Calculated properties

PBEsol+DMFT run on PdCuTe2Se2 in P2/m, 1 + 1 superlattice finished: largest lasting moment of a d shell in the paramagnet = 0.032 μB, largest instantaneous moment of a d shell = 0.877 μB, mass enhancement of the quasiparticles = 1.013
BEEF-vdW run on LaFe2Sn2 in I4/mmm (remark: doubtful: it includes the strain energy of another functional's geometry) finished: energy of formation = -0.2 eV per atom
rVV10 run on NiTe (nickel(II) telluride), two-dimensional (2D) nanosheet finished: energy of formation = 0.0 eV per atom
r²SCAN run on SrNiS3 in P63/mmc finished: density = 3.966 g/cm³, mean distance to the nearest neighbour = 2.459 Å, lattice constant a = 6.398 Å, lattice constant c = 5.729 Å, mean distance from Sr to its 12 nearest neighbours = 3.326 Å
r²SCAN0 run on cubic cerium dioxide finished: calculated band gap = 4.7 eV [expt.: band gap = 3.19 eV]
r²SCAN run on Nb4Cr2IrRh in P4/mmm, (1+1) SL finished: density = 10.45 g/cm³, mean distance to the nearest neighbour = 2.680 Å, lattice constant a = 3.114 Å, lattice constant c = 12.64 Å, mean distance from Rh to its 14 nearest neighbours = 2.921 Å, mean distance from Ir to its 14 nearest neighbours = 2.930 Å
PET-OMat-S (machine-learned potential) run on MoWCo8Pt2 in P-4m2, 1 + 1 superlattice finished: shear modulus (Hill average) = 89.81 GPa, Young's modulus (Hill average) = 229.1 GPa, Poisson's ratio (Hill average) = 0.276, longitudinal speed of sound in a polycrystal = 4.718 km/s, transverse speed of sound in a polycrystal = 2.625 km/s, elastic Debye temperature = 378.9 K
MACE-MPA-0 (machine-learned potential) run on Pd2CuNiIn4Bi2 in P3m1, (2+2) SL finished: energy of formation = -0.2 eV per atom
LDA run on TiCdMg2 in P4/mmm finished: density of states within about 0.4 eV of the Fermi level = 0.917 states/eV per atom
SevenNet-0 (machine-learned potential) run on TaPdPtNi in P4/mmm, (2+2) SL finished: volume = 15 Å³ per atom
r²SCAN run on tetragonal yttrium tantalate in I41/a finished: mean electron mass = 1.88 electron masses
r²SCAN run on Zr2GaC in R3m finished: lattice constant a = 3.317 Å, lattice constant c = 21.46 Å, density = 6.436 g/cm³, mean distance to the nearest neighbour = 2.468 Å, mean distance from Zr to its 3 nearest neighbours = 2.296 Å
HSE06 run on FeRuP2 in Imm2 (remark: doubtful: it relaxed to a cell whose proportions differ from the given one's by over 8%) finished: energy of formation = -0.1 eV per atom
HSEsol run on TaSe2 (tantalum diselenide), two-dimensional (2D) nanosheet, parallel bilayer, Se-on-Ta stacking finished: work function = 4.8 eV
HSE06 run on SiGeO4 in I-4, 3 + 3 superlattice finished: volume = 16 Å³ per atom
r²SCAN run on α-VIr in Cmmm finished: energy of formation = -0.6 eV per atom
GGA-PBEsol run on Ba2Ir3Pt in R-3m finished: density = 14.60 g/cm³, mean distance to the nearest neighbour = 2.905 Å, lattice constant a = 5.475 Å, lattice constant c = 13.76 Å, mean distance from Ba to its 16 nearest neighbours = 3.274 Å
HSE06 run on HfZrAl3 in Cc, (2+2) SL (remark: doubtful: it includes the strain energy of another functional's geometry) finished: energy of formation = -0.5 eV per atom
MACE-MPA-0 (machine-learned potential) run on YbPdPtPb in P4/mmm, (1+1) SL finished: elastic constant C44 = 34.67 GPa, Poisson's ratio (Hill average) = 0.329, longitudinal speed of sound in a polycrystal = 2.758 km/s, transverse speed of sound in a polycrystal = 1.394 km/s, elastic Debye temperature = 170.3 K
BEEF-vdW run on Li2Au2Ni in P4/mmm, (1+1) SL (remark: doubtful: the average over energy may be far from the value at the Fermi level itself, and can even change the other way) finished: density of states within about 0.4 eV of the Fermi level = 0.546 states/eV per atom
SOGGA run on SrMgSb in I4/mmm finished: energy of formation = -0.7 eV per atom
GGA-PBEsol run on MgSnN2 (magnesium tin nitride) in Cm (remark: doubtful) finished: hole mass (harmonic mean over directions) = 1.425 m_e
LDA run on Mg2Ga2S5, two-dimensional (2D) nanosheet finished: ionization potential = 5.7 eV
EAM (force field) run on Ta3FeNi in Cmmm, (1+1) SL finished: volume = 15 Å³ per atom
GGA-PBEsol run on Hg2Ge2SeS in Pmm2, (1+1) SL (remark: doubtful) finished: volume = 24 Å³ per atom
r²SCAN run on TaCu2Pd in Pmmn finished: density = 12.38 g/cm³, mean distance to the nearest neighbour = 2.626 Å, lattice constant a = 4.420 Å, lattice constant b = 5.523 Å, lattice constant c = 4.554 Å, mean distance from Cu to its 12 nearest neighbours = 2.698 Å
GGA-PBEsol run on LaAgIn3 in I4mm finished: volume = 25 Å³ per atom
BEEF-vdW run on Sr2SiGeO6 in Pmma, (2+2) SL finished: volume = 11 Å³ per atom
SG4 run on TaIr2 in Cmmm finished: density of states within about 0.4 eV of the Fermi level = 0.499 states/eV per atom
LDA run on B8 barium oxide finished: elastic constant C44 = 29.58 GPa, Poisson's ratio (Hill average) = 0.331, longitudinal speed of sound in a polycrystal = 4.388 km/s, transverse speed of sound in a polycrystal = 2.206 km/s, elastic Debye temperature = 274.9 K [expt.: BaO (Fm-3m): Poisson's ratio = 0.297 (isotropic average of measured elastic constants); BaO (rock salt, Fm-3m): longitudinal speed of sound = 4.523 km/s (298 K, adiabatic, Hill average of single-crystal constants, ultrasonic pulse), transverse speed of sound = 2.436 km/s (single crystal, 298 K, Hill average from single-crystal constants, ultrasonic pulse), Debye temperature = 291.6 K (298 K, from elastic constants, Hill average of single-crystal constants)]
LAK run on TaNbAs4 in P2/c, 2 + 2 superlattice finished: energy of formation = -0.5 eV per atom
GGA-PBEsol run on MnCu2Ag2ZnAl2 in P4mm, (1+1) SL finished: volume = 14 Å³ per atom